DFT results

Cr3Si (Pm-3n) by AM05 => isotropic shear modulus 170 GPa, E (polycrystalline average) 422 GPa, Poisson coefficient ν in the isotropic approximation 0.238, elastic modulus C11 524 GPa, elastic modulus C12 140 GPa, elastic modulus C13 140 GPa [observed: shear modulus 137 GPa, Young's modulus 350 GPa, Poisson's ratio 0.286, C11 416 GPa, C12 98.7 GPa]
Y2C electride (R-3m) by rev-vdW-DF2 => ΔHf -0.36 eV atom⁻¹
spinel CuRh2S4 (Fd-3m) by r²SCAN => magnetic moment 0.00 μB/atom
alpha-As2Te3 by vdW-DF2 => a 15.337 Å, cell parameter along the b axis 4.233 Å, unit-cell edge length c 10.796 Å, lattice angle β 96.61 ° [observed: a = 14.4 Å (300 K, on the paper's own axes)]
ZnTe by optB88-vdW => ΔHf -0.46 eV atom⁻¹ [observed: formation enthalpy -28.5 kcal/mol (298 K)]
delafossite CuGaO2 (R-3m) by LDA => a 2.936 Å, unit-cell edge length c 16.923 Å [observed: a = 2.977, c = 17.171 Å (delafossite)]
CsCl-type CsBr by r2SCAN-L => computed smallest direct gap 4.97 eV [observed: band gap 7.3 eV]
Ti3GeC2 MAX phase by r2SCAN+D3 (remark: the same as without the splitting, since it is a metal in r²SCAN+D3) => maximum Gamma-point phonon wavenumber with the LO-TO correction 687 cm^-1
BaLa2ZnO5 (I4/mcm) by revPBE => computed VBM–CBM gap 3.27 eV [observed: optical gap 4.7 eV (roughly, from a Tauc plot for an indirect gap, at an unstated temperature, by diffuse reflectance, on a powder)]
AlB2-type TaB2 by LAK => bulk modulus 311 GPa [observed: bulk modulus 336.3 GPa (AlB2-type hexagonal, powder, equation of state from high-pressure X-ray diffraction)]
Bi2Hg3S2Cl8 (C2/m) by r2SCANh => mean atomic volume 27.3 Å^3/atom [observed: volume 26.40 Å³/atom (293 K, diffraction)]
L21 Ru2VSi by vdW-DF3-opt2 => computed VBM–CBM gap 0.00 eV
half-Heusler ZrCoSb (F-43m) by vdW-DF3-opt2 => mean atomic volume 18.5 Å^3/atom
Co2VGa (Fm-3m) by HSE => magnetic moment 0.27 μB/atom [observed: saturation moment per atom 0.5 μB (2 K, vibrating sample magnetometry)]
delta-MoN (P6_3mc) by BEEF-vdW => bulk modulus 320 GPa [observed: bulk modulus 345 GPa (powder, synchrotron X-ray diffraction in a diamond anvil cell)]
zircon-type LuVO4 by r²SCAN => maximum Gamma-point phonon wavenumber with the LO-TO correction 975 cm^-1
chalcopyrite CuInSe2 (I-42d) by revPBE+D3 => ΔHf -0.32 eV atom⁻¹ [observed: formation enthalpy -200 kJ/mol]
hexagonal Pd2Ge (P-62m) by PBE0 => ΔHf -0.71 eV atom⁻¹
rock-salt BaSe (Fm-3m) by vdW-DF-cx => a 6.565 Å [observed: a = 6.6 Å (cubic, 298 K)]
cyanospinel K2Cd(CN)4 by revPBE => isotropic shear modulus 3.57 GPa, E (polycrystalline average) 9.74 GPa, Poisson coefficient ν in the isotropic approximation 0.364, elastic modulus C11 17.2 GPa, elastic modulus C12 9.3 GPa, elastic modulus C13 9.3 GPa
Ba3NiSb2O9 (P63mc) by GGA-PBE => computed VBM–CBM gap 0.23 eV
luberoite (Pt5Se4) by HSE => ΔHf -0.42 eV atom⁻¹ [observed: formation enthalpy -63.4 kcal/mol (298 K)]
zinc-blende InP (F-43m) by PBE0 => bulk modulus 70 GPa [observed: bulk modulus 71 GPa (from measured elastic constants)]
Rb5Li6B11O22 (C2) by r2SCAN0 => computed VBM–CBM gap 7.15 eV